Computed values

Nb2MoCo (space group No. 123); r2SCAN; volume 15.7 Å³/atom
SnSi5 (space group No. 155), on the lattice of GeSi5; PBEsol; elastic constant C44 36.94 GPa; Poisson's ratio (Hill average) 0.290; longitudinal speed of sound in a polycrystal 7.026 km/s; transverse speed of sound in a polycrystal 3.819 km/s; elastic Debye temperature 463.3 K
Magnéli phase Ti9O17, +2% biaxial strain in the (010) plane, other dimensions held; HSE06; density of states within about 0.4 eV of the Fermi level 0.268 states/eV per atom; energy relative to the unstrained cell 12.27 meV/atom; mean in-plane stress, positive in tension 8.704 GPa
C6H2F4 (space group No. 14); r²SCAN+rVV10; volume 10.6 Å³/atom; vs measured: volume = 11.81 Å³/atom (173 K, diffraction)
FePbGe (space group No. 132); PBEsol; net magnetic moment 0.57 μB/atom
Sc2AsBi (space group No. 123); PBEsol; density of states within about 0.2 eV of the Fermi level 0.154 states/eV per atom; mean Fermi velocity 5.813 10⁵ m/s; shear modulus (Hill average) 42.97 GPa; Young's modulus (Hill average) 108.6 GPa; elastic constant C11 130.9 GPa; elastic constant C12 71.43 GPa
Li4YSc3Te8 (space group C2/m); PET-OMat-S (machine-learned potential); formation energy -1.19 eV/atom
V3Pd7 (space group No. 12), spins alternating (010) planes; TASK; density of states within about 0.4 eV of the Fermi level 1.019 states/eV per atom; largest spin moment on one atom 2.352 μB
Fe3Pd2Ni (space group No. 74), +0.8% biaxial strain in the (001) plane; r2SCAN; volume 13.0 Å³/atom
Co2FeSi (space group Fm-3m); WC; net magnetic moment 1.30 μB/atom; vs measured: saturation moment per atom = 1.5 μB (L2_1, 5 K, bulk, prepared at 1000 C)
LaMoN3 (space group No. 40); WC; formation energy -1.24 eV/atom
SNF3 (space group No. 62); vdW-DF-cx (remark: doubtful: it includes the strain energy of another functional's geometry); formation energy -0.92 eV/atom
KRhF6 (space group No. 148), -2% biaxial strain in the (10-10) plane; r2SCAN; volume 13.8 Å³/atom
Sr2Sc2Se5 (space group No. 46); GW (G0W0 from r²SCAN); calculated band gap 2.80 eV
Ba2IrAl (space group R3m); r²SCAN+rVV10; density of states within about 0.2 eV of the Fermi level 0.989 states/eV per atom; mean Fermi velocity 2.453 10⁵ m/s
Sc4BiSe3 (space group No. 69); r2SCAN; density of states within about 0.4 eV of the Fermi level 0.580 states/eV per atom
WFe2Ni5 (space group No. 139); PBEsol; volume 11.2 Å³/atom
NaScO2 (space group No. 166); GW (G0W0 from PBE); calculated smallest direct gap 3.284 eV
Ti4PtS10 (space group No. 12), +3% biaxial strain in the (001) plane; rev-vdW-DF2; energy relative to the unstrained cell 14.07 meV/atom; mean in-plane stress, positive in tension 4.010 GPa
Ag4Bi (space group No. 12); HSE06; formation energy 0.03 eV/atom
MnCo2Sn (space group No. 225), +0.5% biaxial strain in the (111) plane; PBEsol; net magnetic moment 1.25 μB/atom; vs measured: unstrained MnCo2Sn (Fm-3m): saturation moment per atom = 1.27 μB (saturation magnetisation)
KAuCdSe2 (space group No. 13); r2SCAN; mean electron effective mass 0.36 m_e
Pb3SnSeTe2S (space group Pmm2); LDA (remark: doubtful: the gap is so narrow that the bands may be crossed or inverted); calculated band gap 0.04 eV
Sn2Te2Se (space group No. 36); BEEF-vdW; density of states within about 0.2 eV of the Fermi level 0.524 states/eV per atom
WSi2C3 (space group No. 36); r2SCAN; formation energy 0.13 eV/atom
MgIn2SnAs4 (space group No. 39); PBEsol; formation energy -0.22 eV/atom
WNi4Al (space group No. 216); HSE06 (remark: doubtful); largest spin moment on one atom 0.461 μB
MoFe5 (space group No. 189); MACE-MPA-0 (machine-learned potential); volume 12.0 Å³/atom
Be2STe (space group No. 122); r2SCAN; formation energy -0.78 eV/atom
TiMoN (space group No. 109), -1% uniaxial strain along [110]; r2SCAN; lattice constant a 4.220 Å; lattice constant c 8.072 Å; density 7.292 g/cm³; mean distance to the nearest neighbour 2.070 Å; shortest distance from Ti to its first shell of neighbours 2.061 Å; longest distance from Ti to its first shell of neighbours 2.111 Å
Ac2SeTeBr2 (space group P-3m1); SevenNet-l3i5 (machine-learned potential); formation energy -1.77 eV/atom
CaRh3Ge2 (space group No. 191), -3% uniaxial strain along [0001]; AM05 (remark: doubtful: the k-mesh, or the interpolation on it, may be too coarse); density of states within about 0.2 eV of the Fermi level 0.320 states/eV per atom